Calculations on Pb3InS3Br in P3m1 with DFT (r2SCAN) yield an atomic volume of 29.1 Å^3/atom.

With DFT (r2SCAN), we obtain for BePdS2 in P-4m2 an atomic volume of 16.6 Å^3/atom.

Calculations on CsTa3Te3 in P21/m with DFT (LDA) yield an atomic volume of 28.8 Å^3/atom.

With DFT (r2SCAN), we obtain for Na2ZnSiO4 in Pc an atomic volume of 12.5 Å^3/atom. As measured, it has a volume of 12.51 Å³/atom (diffraction).

With optB86b-vdW, we obtain for TiBr2 in P63/mmc an atomic volume of 22.6 Å^3/atom.

Calculations on ScNb4C5 in I4/m with DFT (r2SCAN) yield an atomic volume of 11.4 Å^3/atom.

With DFT (r2SCAN), we obtain for Rb2PdF6 in Fm-3m an atomic volume of 17.3 Å^3/atom. Experiment gives it a volume of 17.48 Å³/atom (diffraction).

Calculations on TlPt2S3 in P-3m1 with DFT (r2SCAN) yield an atomic volume of 22.3 Å^3/atom.

Calculations on LiAl(CN2)2 in I-42d with r²SCAN+D4 yield an atomic volume of 12.4 Å^3/atom.

With DFT (r2SCAN), we obtain for LiSbS2 in P21/m an atomic volume of 23.6 Å^3/atom.

With HSE06+D3, we obtain for C6H6N4 in P-1 an atomic volume of 9.7 Å^3/atom.

With r²SCAN+rVV10, we obtain for Mg2HfC2 in P-3m1 an atomic volume of 12.9 Å^3/atom.

Calculations on Tl2BaI4 in I4/mmm with r²SCAN+rVV10 yield an atomic volume of 40.9 Å^3/atom.

With DFT (r2SCAN), we obtain for π-SmBO3 in C2/c an atomic volume of 11.6 Å^3/atom. Experimentally, SmBO3 (P1) has a volume of 11.80 Å³/atom (diffraction).

With DFT (r2SCAN), we obtain for YMgPd in P-62m an atomic volume of 21.7 Å^3/atom.

With DFT (r2SCAN), we obtain for PbS in Cmcm an atomic volume of 26.7 Å^3/atom. Experiment gives PbS (Fm-3m) a volume of 26.06 Å³/atom (250 K, diffraction).

Calculations on LaZn3P3 in P63/mmc with DFT (r2SCAN) yield an atomic volume of 20.5 Å^3/atom.

Calculations on La2Ni4GeP3 in P4mm with DFT (r2SCAN) yield an atomic volume of 15.9 Å^3/atom.

With r²SCAN+rVV10, we obtain for BaPd2S4 in P21/m an atomic volume of 22.0 Å^3/atom.

Calculations on Te3O5F2 in P21 with r²SCAN+rVV10 yield an atomic volume of 15.5 Å^3/atom.

With vdW-DF-cx, we obtain for BiSb in P4/mmm an atomic volume of 31.4 Å^3/atom.

With r²SCAN+rVV10, we obtain for NaAuS in Cmcm an atomic volume of 22.3 Å^3/atom.

With DFT-PBEsol, we obtain for ScAl2Si2 in P-3m1 an atomic volume of 18.1 Å^3/atom.

With rev-vdW-DF2, we obtain for ordered Sn0.5Ge0.5F2 in C2 an atomic volume of 16.9 Å^3/atom.

With DFT (r2SCAN), we obtain for YRuB2 in Pnma an atomic volume of 12.4 Å^3/atom.

With DFT (r2SCAN), we obtain for Li3Pd2H2F in I4/mmm an atomic volume of 9.7 Å^3/atom.

Calculations on LiScO2 in I41/amd with DFT (r2SCAN) yield an atomic volume of 10.1 Å^3/atom.

With DFT (r2SCAN), we obtain for TiWO5 in Cmcm an atomic volume of 12.8 Å^3/atom.

With DFT (r2SCAN), we obtain for ZnNi(CN)4 in Cccm (without spin polarization) an atomic volume of 17.4 Å^3/atom.

With DFT-PBEsol, we obtain for La4YAcIn2 in I4/mmm an atomic volume of 31.1 Å^3/atom.

With DFT (r2SCAN), we obtain for Na7Pd4As in P3m1 an atomic volume of 24.9 Å^3/atom.

With DFT (r2SCAN), we obtain for Ti2TaIn in P4/mmm an atomic volume of 18.3 Å^3/atom.